First-principles data

Cr1 Ga1 Ru2 Zn1 (space group P4/mmm), (1+1) SL | DFT (PBEsol) | ΔHf -0.06 eV/atom
Nb3Te (space group Pm-3n) | r2SCAN+SOC | ΔHf -0.23 eV/atom
O1-lithium titanium disulfide | mBEEF (remark: doubtful: it includes the strain energy of another functional's geometry) | ΔHf -1.55 eV/atom
Ge1 Hf1 Ni1 (space group P-6m2) | LAK (remark: doubtful: it includes the strain energy of another functional's geometry) | ΔHf -0.57 eV/atom
Au1 Cs1 Hg1 Se1 Te1 (space group Pmma), (2+2) SL | DFT (r2SCAN) | ΔHf -0.61 eV/atom
ordered Mg0.75Zn0.25S (space group P-43m) | DFT (r2SCAN) | ΔHf -1.48 eV/atom
Hf1 Lu1 Mn1 Ni2 (space group Pmmm), (1+1) SL | PET-OMat-S (machine-learned potential) | ΔHf -0.33 eV/atom
Pb1 Pt6 Sn1 (space group R-3m), (2+2) SL | rMS-RPBEl (remark: doubtful: it includes the strain energy of another functional's geometry) | ΔHf -0.22 eV/atom
ordered CaCoSn0.5Si0.5 (space group P21/m), (2+2) SL | DFT (LDA) (remark: doubtful: it includes the strain energy of another functional's geometry) | ΔHf -0.50 eV/atom
Co2 Li1 Si1 (space group Fm-3m) | RPA@r2SCAN | ΔHf -0.29 eV/atom
Ga2VPO8 (space group P-4), 2 + 2 superlattice | DFT (r2SCAN) | ΔHf -2.32 eV/atom
Ir1 Ta1 (space group P4/mmm) | DFT (r2SCAN) | ΔHf -0.65 eV/atom
L10 NiPt (space group P4/mmm) | DFT (PBEsol) | ΔHf -0.09 eV/atom [expt.: Pt0.5Ni0.5 (alloy, Fm-3m): formation enthalpy = -9.264 kJ/mol (298 K, solid solution, from solid Pt and Ni)]
Ag2 Cu2 Sc1 Sn1 (space group Imm2), (1+1) SL | DFT (r2SCAN) | ΔHf -0.10 eV/atom
rock-salt indium monoselenide (space group Fm-3m) | hybrid DFT (HSE06) | ΔHf -0.47 eV/atom [expt.: InSe (R3m): formation enthalpy = -118 kJ/mol (powder, 298 K, standard enthalpy from Barin's thermochemical tables)]
Co1 Fe1 Pt6 (space group Fm-3m), (1+1) SL | DFT (r2SCAN) | ΔHf -0.22 eV/atom
Al1 Fe1 P1 Ru1 (space group Pmm2), (1+1) SL | DFT (PBEsol) | ΔHf -0.38 eV/atom
Au1 O2 Rh1 (space group R-3m) | RPA@r2SCAN | ΔHf -0.60 eV/atom
Li2AuSb (space group F-43m) | DFT (LDA) (remark: doubtful: it includes the strain energy of another functional's geometry) | ΔHf -0.57 eV/atom
Ga1 Pt2 Zr1 (space group P63/mmc) | DFT (r2SCAN) | ΔHf -1.10 eV/atom
Ga1 Nb1 Ta1 (space group P63/mmc) | vdW-DF-cx (remark: doubtful: it includes the strain energy of another functional's geometry) | ΔHf -0.18 eV/atom
LiNbO3-type zinc metatitanate | DFT (r2SCAN) | ΔHf -2.67 eV/atom [expt.: ZnTiO3 (R-3): formation enthalpy = -309.1 kcal/mol (298 K)]
ordered BiSeI0.5Cl0.5 (space group P3m1), (1+1) SL | DFT (LDA) | ΔHf -0.72 eV/atom
Ta2MoFe (space group P4/mmm) | DFT (LDA) | ΔHf -0.18 eV/atom